{"formula": "rutile germanium(IV) oxide", "sg": "P42/mnm", "case": "temperature: 300", "xc": "r2SCAN meta-GGA", "c-axis phonon thermal conductivity κph at T = 300 K (Boltzmann transport equation, r²SCAN meta-GGA) [W/m-K]": 62.23, "experiment": "GeO2 (P42/mnm): thermal conductivity = 52.9 W/(m K) (film, 1100 nm, along c, 300 K, time-domain thermoreflectance)"}
{"formula": "InCdKSe3", "sg": "Cc", "case": "temperature: 300", "xc": "r²SCAN+rVV10", "c-axis phonon thermal conductivity κph at T = 300 K (Boltzmann transport equation, r²SCAN meta-GGA) [W/m-K]": 0.28}
{"formula": "LaAsO4 (lanthanum orthoarsenate)", "sg": "I41/amd", "case": "temperature: 300", "xc": "r2SCAN meta-GGA", "c-axis phonon thermal conductivity κph at T = 300 K (Boltzmann transport equation, r²SCAN meta-GGA) [W/m-K]": 11.78}
{"formula": "Mg2ZnO3", "sg": "P-3m1", "case": "temperature: 300, grain: 20", "xc": "r2SCAN meta-GGA", "c-axis phonon thermal conductivity κph at T = 300 K (Boltzmann transport equation, r²SCAN meta-GGA) [W/m-K]": 8.75}
{"formula": "NbSnBaKO6", "sg": "F-43m", "case": "temperature: 300", "xc": "r2SCAN meta-GGA", "c-axis phonon thermal conductivity κph at T = 300 K (Boltzmann transport equation, r²SCAN meta-GGA) [W/m-K]": 9.04}
{"formula": "BaZn2As2O8", "sg": "R-3", "case": "temperature: 300", "xc": "r2SCAN meta-GGA", "c-axis phonon thermal conductivity κph at T = 300 K (Boltzmann transport equation, r²SCAN meta-GGA) [W/m-K]": 1.35}
{"formula": "tetragonal rutile tin(IV) oxide", "case": "temperature: 300", "xc": "r2SCAN meta-GGA", "c-axis phonon thermal conductivity κph at T = 300 K (Boltzmann transport equation, r²SCAN meta-GGA) [W/m-K]": 59.92, "experiment": "thermal conductivity = 98 W/(m K) (along c, 300 K)"}
{"formula": "In5AsP4", "sg": "I-4", "case": "temperature: 300", "xc": "r²SCAN+rVV10", "c-axis phonon thermal conductivity κph at T = 300 K (Boltzmann transport equation, r²SCAN meta-GGA) [W/m-K]": 36.51}
{"formula": "ZnMoO4", "sg": "P-1", "case": "temperature: 300", "xc": "r2SCAN meta-GGA", "c-axis phonon thermal conductivity κph at T = 300 K (Boltzmann transport equation, r²SCAN meta-GGA) [W/m-K]": 1.22}
{"formula": "HgCd3GeTe6", "sg": "Cc", "case": "temperature: 300", "xc": "r2SCAN meta-GGA", "c-axis phonon thermal conductivity κph at T = 300 K (Boltzmann transport equation, r²SCAN meta-GGA) [W/m-K]": 0.43}
{"formula": "Al4GeSe3S", "sg": "P1", "case": "temperature: 300", "xc": "r²SCAN+rVV10", "c-axis phonon thermal conductivity κph at T = 300 K (Boltzmann transport equation, r²SCAN meta-GGA) [W/m-K]": 13.08}
{"formula": "Al2SiSe", "sg": "I-42d", "case": "temperature: 300, grain: 20", "xc": "r²SCAN+rVV10", "c-axis phonon thermal conductivity κph at T = 300 K (Boltzmann transport equation, r²SCAN meta-GGA) [W/m-K]": 17.89}
{"formula": "ThCrLu2O8", "sg": "P-42m", "case": "temperature: 300", "xc": "r2SCAN meta-GGA", "c-axis phonon thermal conductivity κph at T = 300 K (Boltzmann transport equation, r²SCAN meta-GGA) [W/m-K]": 2.56}
{"formula": "Be3GeP2Te2", "sg": "P-4m2", "case": "temperature: 300", "xc": "r²SCAN+rVV10", "c-axis phonon thermal conductivity κph at T = 300 K (Boltzmann transport equation, r²SCAN meta-GGA) [W/m-K]": 29.34}
{"formula": "SnCu2BaTe2Se2", "sg": "P3121", "case": "temperature: 300", "xc": "r²SCAN+rVV10", "c-axis phonon thermal conductivity κph at T = 300 K (Boltzmann transport equation, r²SCAN meta-GGA) [W/m-K]": 0.95}
{"formula": "YRhB2O6", "sg": "R-3", "case": "temperature: 300", "xc": "r2SCAN meta-GGA", "c-axis phonon thermal conductivity κph at T = 300 K (Boltzmann transport equation, r²SCAN meta-GGA) [W/m-K]": 12.32, "lattice heat conductivity over linear thermal expansivity (λ_lat/α) at 300 K with the r2SCAN functional [MW/m]": 4.26}
{"formula": "Be4CdTe5", "sg": "P-4m2", "case": "temperature: 300", "xc": "r²SCAN+rVV10", "c-axis phonon thermal conductivity κph at T = 300 K (Boltzmann transport equation, r²SCAN meta-GGA) [W/m-K]": 3.88}
{"formula": "SnCs2Ge", "sg": "I-4c2", "case": "temperature: 300", "xc": "r2SCAN meta-GGA", "c-axis phonon thermal conductivity κph at T = 300 K (Boltzmann transport equation, r²SCAN meta-GGA) [W/m-K]": 0.17}
{"formula": "K2AgGaAs2", "sg": "Ibam", "case": "temperature: 300", "xc": "r²SCAN+rVV10", "c-axis phonon thermal conductivity κph at T = 300 K (Boltzmann transport equation, r²SCAN meta-GGA) [W/m-K]": 1.05}
{"formula": "IrPS", "sg": "Pmn21", "case": "temperature: 300", "xc": "r2SCAN meta-GGA", "c-axis phonon thermal conductivity κph at T = 300 K (Boltzmann transport equation, r²SCAN meta-GGA) [W/m-K]": 52.72}
{"formula": "Ag2LiSbO4", "sg": "P2/m", "case": "temperature: 300, grain: 50", "xc": "r2SCAN meta-GGA", "c-axis phonon thermal conductivity κph at T = 300 K (Boltzmann transport equation, r²SCAN meta-GGA) [W/m-K]": 11.14, "r2SCAN lattice thermal conductivity for 50 nm grains normalized to the bulk value at 300 K [%]": 56}
{"formula": "NaCl-type barium monosulfide", "case": "temperature: 300", "xc": "r2SCAN meta-GGA", "c-axis phonon thermal conductivity κph at T = 300 K (Boltzmann transport equation, r²SCAN meta-GGA) [W/m-K]": 7.58}
{"formula": "cristobalite-type BAsO4", "sg": "I-4", "case": "temperature: 300", "xc": "r2SCAN meta-GGA", "c-axis phonon thermal conductivity κph at T = 300 K (Boltzmann transport equation, r²SCAN meta-GGA) [W/m-K]": 36.43}
{"formula": "Ga2InN3", "sg": "Imm2", "case": "temperature: 300", "xc": "r²SCAN+rVV10", "c-axis phonon thermal conductivity κph at T = 300 K (Boltzmann transport equation, r²SCAN meta-GGA) [W/m-K]": 78.45}